Computed values

LDA gives trigonal Ru6Co4CuNi (P3m1) (1 + 1 superlattice) an electronic density of states near the Fermi level (within about 0.4 eV) of 1.013 states/eV per atom, a degree of spin polarisation around EF of -21.29 % and a largest on-site spin moment of 1.613 μB.

r²SCAN gives tetragonal RhCo4 (I4/m) an electronic density of states near the Fermi level (within about 0.4 eV) of 0.837 states/eV per atom, a degree of spin polarisation around EF of -67.57 % and a largest on-site spin moment of 1.941 μB.

RS-DDH predicts that monoclinic Cu2C2N2SeS (Pm) (3 + 3 superlattice) has a calculated electronic band gap of 3.87 eV.

r²SCAN gives orthorhombic TaCoIr (Pmmm) (1 + 1 superlattice) a calculated electronic band gap of 0.00 eV.

r²SCAN gives orthorhombic Co2ZrSiGe (Cmmm) (1 + 1 superlattice) an electronic density of states near the Fermi level (within about 0.4 eV) of 0.565 states/eV per atom.

r²SCAN gives rhombohedral TaNb (R-3m) an atomic volume of 18.5 Å3/atom.

MACE-MPA-0 (machine-learned potential) gives orthorhombic Mn5Fe (Cmmm) a G_VRH of 69.89 GPa, an E_VRH of 181.9 GPa, a frequency of the highest optical mode at Γ in the computed cell of 182.8 1/cm, a νH of 0.301, a polycrystalline longitudinal sound velocity of 5.442 km s⁻¹ and a shear sound speed (polycrystalline) of 2.904 km s⁻¹.

LDA predicts that Pb2SeS (P4/mmm) (3 + 3 superlattice) has a G_VRH of 34.68 GPa, an E_VRH of 87.70 GPa, a νH of 0.265, a polycrystalline longitudinal sound velocity of 3.576 km s⁻¹, a shear sound speed (polycrystalline) of 2.024 km s⁻¹ and a ΘD (elastic) of 226.9 K.

HSE06 gives tetragonal Ba2HgSn (P4/mmm) (remark: doubtful: it includes the strain energy of another functional's geometry) a ΔHf of -0.63 eV atom⁻¹.

LDA predicts that a sheet of PbZnSeTe (two layers, turned 180°, Se over Te) (remark: doubtful) has an E_vac − E_VBM of 5.61 eV.

HSE06 gives tetragonal TiMoCu (P4/nmm) a ΔHf of -0.15 eV atom⁻¹.

r²SCAN predicts that tetragonal Ga2Se2Te (I4_1md) has an energy at which optical absorption first reaches 10 per micrometre of 2.813 eV, a reflectance R at λ = 589 nm of 24.61 %, a 589 nm refractive index of 2.969, an Im(ñ) at 589 nm of 0.004, a 193 nm refractive index of 1.927 and an Im(ñ) at 193 nm of 1.914.

r²SCAN gives TiWRu6Al4 (Pmmm) (1 + 1 superlattice) an electronic density of states near the Fermi level (within about 0.4 eV) of 0.448 states/eV per atom.

PET-MAD-S 1.6 (machine-learned potential) predicts that cubic HfAuGa (F-43m) has a B0 of 130 GPa.

As measured, CuGaS2 (I-42d) has a volume of 18.75 Å³/atom (diffraction). PBEsol+D3(BJ) predicts that chalcopyrite copper gallium sulfide has an atomic volume of 18.1 Å3/atom.

MS-B86bl predicts that tetragonal VPt4 (I4/m) (remark: doubtful: it includes the strain energy of another functional's geometry) has a ΔHf of -0.42 eV atom⁻¹.